Simulation summary

Mn2ZrSnO6 (space group R3) was studied in PBE+U, where its largest spin moment on one atom equals 4.493 μB.
Sc2GaN3 (space group Immm) was studied in DFT-PBE, where its static dielectric constant equals 111.1.
Within SevenNet-l3i5 (machine-learned potential), Nb5TiN6 (space group P-3m1) is found to have a shear modulus (Hill average) of 70.47 GPa, a Young's modulus (Hill average) of 195.0 GPa, an elastic constant C11 of 366.2 GPa, an elastic constant C12 of 195.3 GPa, an elastic constant C13 of 265.7 GPa and an elastic constant C33 of 345.6 GPa.
HgZn3S2Se2 (space group Cm) was studied in MACE-MPA-0 (machine-learned potential) (remark: without LO-TO splitting), where its highest zone-center phonon equals 293 cm-1.
BaSeO (space group Cc) was studied in MACE-MPA-0 (machine-learned potential) (remark: doubtful: it relaxed to a cell whose proportions differ from the given one's by over 8%), where its bulk modulus equals 36 GPa.
Within GFN1-xTB (tight binding), WMoS4 (space group P-6m2) (remark: doubtful: it relaxed to a cell whose proportions differ from the given one's by over 8%) is found to have a volume of 17.3 Å³/atom.
Within DFT-r2SCAN, Ti2Co2GeSi (space group P-6) (+1.5% uniaxial strain along [0001]) is found to have a calculated band gap of 0.00 eV.
Within DFT-PBEsol, Na3AsSe4 (space group P-42_1c) (+2.25% (001) biaxial strain, out-of-plane dimension fixed) is found to have a hole mass (harmonic mean over directions) of 0.758 m_e, an energy relative to the unstrained cell of 2.863 meV/atom and a mean in-plane stress, positive in tension of 1.077 GPa.
Sc6InN7 (space group C2/m) was studied in DFT-PBEsol, where its mean distance from the In site to its 6 nearest neighbours equals 2.306 Å.
WTiO4 (space group I-4m2) (-2% biaxial strain parallel to (001)) was studied in DFT-PBE, where its lattice constant a equals 3.852 Å, its lattice constant c equals 8.779 Å, its density equals 7.540 g/cm³, its mean distance to the nearest neighbour equals 1.928 Å, its shortest distance from W to its first shell of neighbours equals 1.927 Å and its longest distance from W to its first shell of neighbours equals 2.074 Å.
beta-MoSi2 was studied in DFT-PBEsol, where its elastic constant C44 equals 147.9 GPa, its Poisson's ratio (Hill average) equals 0.211, its longitudinal speed of sound in a polycrystal equals 8.254 km/s, its transverse speed of sound in a polycrystal equals 4.997 km/s and its elastic Debye temperature equals 695.1 K. Measurements on MoSi2 (I4/mmm) find a Poisson's ratio of 0.15 (single crystal, ultrasonic pulse echo at room temperature) and a Debye temperature of 684 K.
Within SevenNet-l3i5+D3(BJ) (machine-learned potential), 19H-SiC (space group P3m1) is found to have a volume of 10.3 Å³/atom. As measured, it has a volume of 10.34 Å³/atom (diffraction).
HfZrO4 (space group R-3m) was studied in PBE0@PBE, where its calculated smallest direct gap equals 6.351 eV.
Sn2HfRuO6 (space group C2/m) was studied in DFT-PBE, where its magnetic moment equals 0.20 μB/atom.
Within DFT-PBE, CdHg4Te5 (space group I-4m2) (-0.75% biaxial strain parallel to (100)) is found to have a lattice constant c of 32.80 Å, a density of 7.072 g/cm³, a mean distance to the nearest neighbour of 2.868 Å, a shortest distance from Cd to its first shell of neighbours of 2.860 Å, a longest distance from Cd to its first shell of neighbours of 2.867 Å and a strain normal to the (100) plane of 0.650 %.
Within DFT-r2SCAN, ZrTiN2 (space group R-3m) is found to have a density of states within about 0.2 eV of the Fermi level of 0.393 states/eV per atom, a mean Fermi velocity of 6.746 10⁵ m/s and an energy relative to the P-6m2 structure of -93.95 meV/atom.
fluorite-type CoSi2 (space group Fm-3m) was studied in DFT-PBEsol, where its volume equals 12.5 Å³/atom. In the lab, it shows a volume of 12.87 Å³/atom (diffraction).
A nanosheet of BiI3 was studied in PET-MAD-S 1.6 (machine-learned potential) (remark: without LO-TO splitting), where its highest zone-center phonon equals 145 cm-1.
Within DFT-PBE, cubic TaC is found to have a bulk modulus of 325 GPa. In experiments on it, the bulk modulus is 344 GPa (room-temperature experiment of Brown et al. 1966).
MgSnS2 (space group P4/nmm) was studied in optB88-vdW, where its electron effective mass equals 0.62 m_e.
Within PBEsol+D3(BJ), InTe (space group P-6m2) is found to have an energy relative to the C2/m structure of 36.88 meV/atom.
Within PBEsol0, In2Ga2AlSb5 (space group F222) (remark: doubtful: it includes the strain energy of another functional's geometry) is found to have an energy relative to the C2 order of -2.093 meV/atom.
Within PET-OMAD-S (machine-learned potential), zinc-blende AlP (space group F-43m) (+2.25% shear strain between [110] and [001]) (remark: without LO-TO splitting) is found to have a highest zone-center phonon of 434 cm-1. Experimentally, unstrained AlP (F-43m) has a zone-centre TO phonon of 54.6 meV (300 K).
Within DFT-r2SCAN, SiGe2N4 (space group P2_1/m) is found to have a lattice constant a of 7.877 Å, a lattice constant b of 3.020 Å, a lattice constant c of 7.900 Å, a density of 4.660 g/cm³, a mean distance to the nearest neighbour of 1.774 Å and a β of the conventional cell of 119.6 °.
Within MACE-MPA-0 (machine-learned potential), KTlI2 (space group P4/mmm) is found to have a volume of 40.3 Å³/atom.
Within DFT-PBE, Hg2MgHfSe4 (space group P-3m1) is found to have a calculated band gap of 0.00 eV.
GeSi3 (space group P2/m) was studied in DFT-PBEsol (remark: without LO-TO splitting), where its highest zone-center phonon equals 494 cm-1. In the lab, Si0.75Ge0.25 (diamond-type random alloy, Fd-3m) shows a highest zone-centre phonon of 502 cm⁻¹ (film, 300 K, Raman scattering).
Within DFT-PBE, La3LuO6 (space group Pm) is found to have a lattice constant a of 6.194 Å, a lattice constant b of 3.981 Å, a lattice constant c of 6.507 Å, a density of 7.133 g/cm³, a mean distance to the nearest neighbour of 2.294 Å and a β of the conventional cell of 93.77 °.
Ni6GeSi (space group P4/mmm) (uniaxial strain ∥ [001]: +2%) was studied in DFT-r2SCAN (remark: doubtful), where its density of states within about 0.2 eV of the Fermi level equals 0.495 states/eV per atom.
Within DFT-PBEsol, WRu (space group Fd-3m) is found to have a calculated band gap of 0.00 eV. As measured, WRu (phase not stated) has a band gap of 0 eV (a metal, no gap).
Al3B5N8 (space group P3m1) was studied in DFT (LDA) (remark: doubtful: it includes the strain energy of another functional's geometry), where its formation energy equals -0.84 eV/atom.
Within DFT-PBEsol, antiperovskite Fe3GaC (spin-unpolarized) is found to have an energy relative to the ferromagnetic start of 45.17 meV per Fe atom.